{"compound": "SrCuFeB₂", "space_group": "I-4m2", "method": "HISS", "N(E) within ~0.2 eV of EF [states/eV per atom]": 0.281, "spin polarisation near the Fermi level [%]": -0.90, "largest atomic spin magnetic moment [μ_B]": 2.896}
{"compound": "alpha-tungsten", "method": "r2SCAN+rVV10", "N(E) within ~0.2 eV of EF [states/eV per atom]": 0.398, "average Fermi velocity [10⁵ m/s]": 8.735, "Drude plasma energy ħω_p averaged over directions [eV]": 7.704, "⟨ρλ⟩ (orientational average) [10⁻¹⁶ Ω m²]": 8.580, "measured": "plasma energy 6.41 eV (Drude fit by eye to infrared optical constants); W (Im-3m): product of resistivity and mean free path 10.1 10⁻¹⁶ Ω m² (film, by Fuchs' model, Fuchs-Sondheimer fit of resistivity against thickness)"}
{"compound": "WV₂C₂", "space_group": "R-3m", "system": "with the lattice vectors of TiV₂C₂", "method": "r2SCAN", "N(E) within ~0.2 eV of EF [states/eV per atom]": 0.686}
{"compound": "Y₂B₂O₄SeS", "space_group": "Cm", "method": "PBEsol", "formation energy per atom [eV atom⁻¹]": -2.54}
{"compound": "3R-WS2", "space_group": "R3m", "system": "+3.6% uniaxial strain along [11-20]", "method": "GFN1-xTB (tight binding)", "remark": "doubtful: it relaxed to a cell whose proportions differ from the given one's by over 8%", "E(ε) − E(0) [meV/atom]": 12.07, "applied uniaxial stress (σ > 0 for tension) [GPa]": 6.065}
{"compound": "GaAl₂InAs₂PSb", "space_group": "Pm", "method": "r2SCAN", "directional harmonic mean hole mass ⟨1/mh*⟩⁻¹ [m0]": 0.187, "maximum zone-centre vibrational frequency of the computational cell [1/cm]": 408.0, "excess enthalpy over a mechanical mixture of Pm GaAl₃As₂PSb and Pm GaIn₃As₂PSb [meV/atom]": 0.455}
{"compound": "Zr₃Ir₆FeCo₂", "space_group": "C2/m", "method": "PET-OMat-S (machine-learned potential)", "remark": "not the ground state", "modulus of rigidity (Hill average) [GPa]": 115.9, "polycrystalline Young's modulus (Hill) [GPa]": 297.2, "maximum zone-centre vibrational frequency of the computational cell [1/cm]": 243.0, "excess enthalpy over a mechanical mixture of P4/mmm ZrIr₂Co and P4/mmm ZrIr₂Fe [meV/atom]": 1.581, "Hill-averaged Poisson ratio": 0.282, "polycrystalline longitudinal sound velocity [km/s]": 5.072}
{"compound": "NbPt₂", "space_group": "Immm", "system": "uniaxial strain ∥ [010]: +2%", "method": "rMS-RPBEl", "cell volume per atom [Å³ per atom]": 15.7, "measured": "unstrained NbPt2 (Immm): volume 15.60 Å³/atom (diffraction)"}
{"compound": "Ba2AgAs", "space_group": "Fm-3m", "method": "PET-MAD-S 1.6 (machine-learned potential)", "cell volume per atom [Å³ per atom]": 32.8}
{"compound": "FeNi₅", "space_group": "Cmmm", "system": "with the lattice vectors of PdNi₅", "method": "LDA", "magnetic moment per atom [μB per atom]": 0.97}
{"compound": "CuCd₂GaSe₄", "space_group": "I-4", "system": "with the lattice vectors of CuCd₂GaS₄", "method": "HSE12s", "theoretical energy gap [eV]": 1.91}
{"compound": "ScInSb₂Te₆", "space_group": "Imm2", "method": "HSE06", "remark": "doubtful: it relaxed to a cell whose proportions differ from the given one's by over 8%", "cell volume per atom [Å³ per atom]": 33.1}
{"compound": "berndtite (tin(IV) sulfide)", "space_group": "P-3m1", "system": "strained +2.4% in shear between [0001] and [11-20]", "method": "PBEsol on HSE06 bands with spin–orbit coupling", "direction-averaged μe at 300 K [cm² V⁻¹ s⁻¹]": 52.84, "measured": "unstrained SnS2 (P-3m1): electron mobility 51.5 cm²/(V s) (295 K, Hall mobility, highest value in a review's table)"}
{"compound": "L12 Ni₃Co", "system": "+1.6% isotropic strain within the (001) plane", "method": "r2SCAN+rVV10", "remark": "doubtful: the cells may be in different spin or electronic states, so their differences needn't come from the stated change", "magnetic moment per atom [μB per atom]": 1.05, "measured": "unstrained Co0.25Ni0.75 (alloy, fcc, Fm-3m): saturation moment per atom 0.876 μB (298 K)"}
{"compound": "IrCu", "space_group": "P4/nmm", "system": "on the lattice of AgCu", "method": "r2SCAN+SOC", "N(E) within ~0.2 eV of EF [states/eV per atom]": 0.741, "average Fermi velocity [10⁵ m/s]": 2.836}
{"compound": "MgAs₂", "space_group": "I4₁22", "method": "LDA", "compression modulus [GPa]": 44}
{"compound": "LaCoH6", "space_group": "R-3m", "system": "-0.5% biaxial strain in the (0001) plane", "method": "r2SCAN", "theoretical minimum direct energy gap [eV]": 2.258}
{"compound": "Nb₃V₃Al₂", "space_group": "I4mm", "method": "HSE03", "theoretical energy gap [eV]": 0.00}
{"compound": "NaGa₄", "space_group": "I4/mmm", "method": "PBEsol", "ρ0 × λ (∥ c) [10⁻¹⁶ Ω m²]": 52.30}
{"compound": "Ga₂Al₃P₂As₃", "space_group": "R3m", "method": "PBEsol", "average electron effective mass [m0]": 0.34}
{"compound": "BiNbO4", "space_group": "Pbcn", "method": "PBEsol", "remark": "without LO-TO splitting", "maximum zone-center phonon frequency (no LO-TO splitting) [1/cm]": 748, "measured": "BiNbO4 (Pnna): highest zone-centre phonon 894 cm⁻¹ (powder, Raman scattering at room temperature)"}
{"compound": "V4CrFe", "space_group": "P4/mmm", "method": "r2SCAN", "minimum optical phonon frequency ω_min at the Γ point (imaginary modes negative) [1/cm]": 113.9}
{"compound": "CuAl₅", "space_group": "P4/mmm", "method": "r2SCAN", "Drude plasma energy ħω_p averaged over directions [eV]": 9.940, "Drude ħω_p (ab-plane component) [eV]": 10.35, "c-axis unscreened plasma energy [eV]": 9.074, "⟨ρλ⟩ (orientational average) [10⁻¹⁶ Ω m²]": 6.574, "in-plane ρλ product [10⁻¹⁶ Ω m²]": 6.215, "ρ0 × λ (∥ c) [10⁻¹⁶ Ω m²]": 7.432}
{"compound": "ZrSn₂S₂Se₄", "space_group": "C2/m", "method": "rVV10", "modulus of rigidity (Hill average) [GPa]": 15.77, "polycrystalline Young's modulus (Hill) [GPa]": 40.83, "Hill-averaged Poisson ratio": 0.294}